{"formula": "tetragonal Hf3Zn2", "sg": "P4/mmm, #123", "case": "(110)-oriented surface, 4.6 Å film", "xc": "HSE", "density of electronic states g(E) within roughly 0.2 eV on either side of the Fermi level [states/eV per atom]": 0.618}
{"formula": "tetragonal NiAu4Ag", "sg": "P4/mmm, #123", "xc": "r2SCAN+rVV10", "density of electronic states g(E) within roughly 0.2 eV on either side of the Fermi level [states/eV per atom]": 0.439}
{"formula": "cubic CoSe2 (cobalt diselenide)", "sg": "Fd-3m, #227", "case": "(001)-oriented surface, 4.8 Å film", "xc": "LDA", "density of electronic states g(E) within roughly 0.2 eV on either side of the Fermi level [states/eV per atom]": 0.786}
{"formula": "orthorhombic NpPt", "sg": "Cmcm, #63", "case": "(010)-oriented surface, 20.6 Å film", "xc": "r²SCAN", "remark": "doubtful: the cells may be in different spin or electronic states, so their differences needn't come from the stated change", "density of electronic states g(E) within roughly 0.2 eV on either side of the Fermi level [states/eV per atom]": 1.484, "spin polarization around the Fermi energy [%]": 62.95, "maximum local spin moment [Bohr magnetons]": 3.934}
{"formula": "NbIr", "case": "(101)-cut slab, about 9 Å thick, with Mn for the outermost Nb", "xc": "GGA-PBEsol", "density of electronic states g(E) within roughly 0.2 eV on either side of the Fermi level [states/eV per atom]": 0.895, "spin polarization around the Fermi energy [%]": -10.03, "maximum local spin moment [Bohr magnetons]": 3.558}
{"formula": "tetragonal Co2B (dicobalt boride)", "sg": "I4/mcm, #140", "lab value": "ordered moment 0.8 μB (tetragonal CuAl2-type, for Co)", "xc": "vdW-DF2", "density of electronic states g(E) within roughly 0.2 eV on either side of the Fermi level [states/eV per atom]": 1.016, "spin polarization around the Fermi energy [%]": -49.39, "maximum local spin moment [Bohr magnetons]": 0.964}
{"formula": "tetragonal ZrTi2C3", "sg": "I4/mmm, #139", "case": "(110)-oriented surface, 4.4 Å film", "xc": "GGA-PBEsol", "density of electronic states g(E) within roughly 0.2 eV on either side of the Fermi level [states/eV per atom]": 0.230}
{"formula": "ZrIr6Al5", "sg": "Cmmm", "case": "(010) surface, 18.8 Å film", "xc": "GGA-PBEsol", "density of electronic states g(E) within roughly 0.2 eV on either side of the Fermi level [states/eV per atom]": 0.435}
{"formula": "tetragonal Nb4Ru5Zn", "sg": "P4/mmm, #123", "case": "(110)-oriented surface, 4.4 Å film", "xc": "HSE", "remark": "doubtful", "density of electronic states g(E) within roughly 0.2 eV on either side of the Fermi level [states/eV per atom]": 0.593}
{"formula": "tetragonal MgHf2In3", "sg": "P4/mmm, #123", "xc": "r²SCAN", "density of electronic states g(E) within roughly 0.2 eV on either side of the Fermi level [states/eV per atom]": 0.415}
{"formula": "BaGa2Al4", "sg": "Cmmm", "case": "(100) surface, 9.0 Å film", "xc": "HSE", "remark": "doubtful", "density of electronic states g(E) within roughly 0.2 eV on either side of the Fermi level [states/eV per atom]": 0.332}
{"formula": "β-zirconium monosilicide", "case": "(100)-oriented surface, 7.5 Å film", "xc": "r2SCAN+D3(BJ)-ATM", "density of electronic states g(E) within roughly 0.2 eV on either side of the Fermi level [states/eV per atom]": 0.676}
{"formula": "TiPt", "case": "(110)-cut slab, about 8 Å thick, with Ni for the outermost Pt", "xc": "r²SCAN", "density of electronic states g(E) within roughly 0.2 eV on either side of the Fermi level [states/eV per atom]": 0.755}
{"formula": "tetragonal Ti4TaRu5", "sg": "P4/mmm, #123", "case": "(101)-oriented surface, 12.0 Å film", "xc": "GGA-PBEsol", "remark": "doubtful", "density of electronic states g(E) within roughly 0.2 eV on either side of the Fermi level [states/eV per atom]": 0.629}
{"formula": "Nb3Cr", "sg": "Fm-3m", "case": "(110) surface, 9.0 Å film", "xc": "GGA-PBEsol", "density of electronic states g(E) within roughly 0.2 eV on either side of the Fermi level [states/eV per atom]": 1.125}
{"formula": "orthorhombic ZrAuAl2", "sg": "Cmcm, #63", "case": "(001)-oriented surface, 13.4 Å film", "xc": "HISS", "density of electronic states g(E) within roughly 0.2 eV on either side of the Fermi level [states/eV per atom]": 0.543}
{"formula": "BaPt2InSn", "sg": "P21/m", "xc": "r²SCAN", "density of electronic states g(E) within roughly 0.2 eV on either side of the Fermi level [states/eV per atom]": 0.559}
{"formula": "tetragonal MgAgBi", "sg": "P4/nmm, #129", "xc": "HSE", "density of electronic states g(E) within roughly 0.2 eV on either side of the Fermi level [states/eV per atom]": 0.136}
{"formula": "tetragonal V2NiCu", "sg": "P4/mmm, #123", "case": "(110)-oriented surface, 7.0 Å film", "xc": "r2SCAN+rVV10", "density of electronic states g(E) within roughly 0.2 eV on either side of the Fermi level [states/eV per atom]": 1.116}
{"formula": "tetragonal Ti4CuZn", "sg": "P4/mmm, #123", "case": "(110)-oriented surface, 10.3 Å film", "xc": "r²SCAN", "density of electronic states g(E) within roughly 0.2 eV on either side of the Fermi level [states/eV per atom]": 1.154}
{"formula": "Sc3HfSn2C2", "sg": "P3m1", "case": "(11-20) surface, 6.7 Å film", "xc": "HISS", "density of electronic states g(E) within roughly 0.2 eV on either side of the Fermi level [states/eV per atom]": 0.348}
{"formula": "cubic BaNiSn", "sg": "P213, #198", "case": "(110)-oriented surface, 9.7 Å film", "xc": "SG4", "density of electronic states g(E) within roughly 0.2 eV on either side of the Fermi level [states/eV per atom]": 0.548}
{"formula": "NbVMo3", "sg": "Cmcm", "case": "(010) surface, 15.6 Å film", "xc": "r²SCAN", "density of electronic states g(E) within roughly 0.2 eV on either side of the Fermi level [states/eV per atom]": 0.750}
{"formula": "Tm (thulium)", "case": "(001)-cut slab, about 8 Å thick", "xc": "r²SCAN", "remark": "doubtful: the cell isn't fully relaxed", "density of electronic states g(E) within roughly 0.2 eV on either side of the Fermi level [states/eV per atom]": 4.509, "spin polarization around the Fermi energy [%]": -61.78, "maximum local spin moment [Bohr magnetons]": 1.784}
{"formula": "tetragonal ScFeC2", "sg": "P4/nmm, #129", "xc": "GGA-PBEsol", "density of electronic states g(E) within roughly 0.2 eV on either side of the Fermi level [states/eV per atom]": 0.469, "spin polarization around the Fermi energy [%]": -37.38, "maximum local spin moment [Bohr magnetons]": 0.816}
{"formula": "orthorhombic Au8CuIn2", "sg": "Immm, #71", "case": "(001)-oriented surface, 17.7 Å film", "xc": "HISS", "density of electronic states g(E) within roughly 0.2 eV on either side of the Fermi level [states/eV per atom]": 0.267}
{"formula": "Fe2Pd6Ag", "case": "(001)-cut slab, about 8 Å thick (on the ordered crystal's own axes), with Ni for the outermost Fe", "xc": "rev-vdW-DF2", "density of electronic states g(E) within roughly 0.2 eV on either side of the Fermi level [states/eV per atom]": 1.446, "spin polarization around the Fermi energy [%]": -55.65, "maximum local spin moment [Bohr magnetons]": 0.976}
{"formula": "ScPt2Si", "sg": "Cmcm", "case": "(010) surface, 9.8 Å film", "xc": "GGA-PBEsol", "density of electronic states g(E) within roughly 0.2 eV on either side of the Fermi level [states/eV per atom]": 0.326}
{"formula": "rhombohedral CoPt", "sg": "R3m, #160", "case": "(11-20)-oriented surface, 6.7 Å film", "xc": "BEEF-vdW", "density of electronic states g(E) within roughly 0.2 eV on either side of the Fermi level [states/eV per atom]": 1.186, "spin polarization around the Fermi energy [%]": -47.66, "maximum local spin moment [Bohr magnetons]": 2.048}
{"formula": "trigonal Au2ZnGa2", "sg": "P-3m1, #164", "case": "(0001)-oriented surface, 15.8 Å film", "xc": "r²SCAN", "density of electronic states g(E) within roughly 0.2 eV on either side of the Fermi level [states/eV per atom]": 0.304}
{"formula": "tetragonal Ag3Te2", "sg": "P-421m, #113", "case": "(001)-oriented surface, 10.2 Å film", "xc": "r²SCAN", "density of electronic states g(E) within roughly 0.2 eV on either side of the Fermi level [states/eV per atom]": 0.621}
{"formula": "L12 NbRh3", "case": "(111)-oriented surface, 6.7 Å film", "xc": "LDA", "density of electronic states g(E) within roughly 0.2 eV on either side of the Fermi level [states/eV per atom]": 1.071}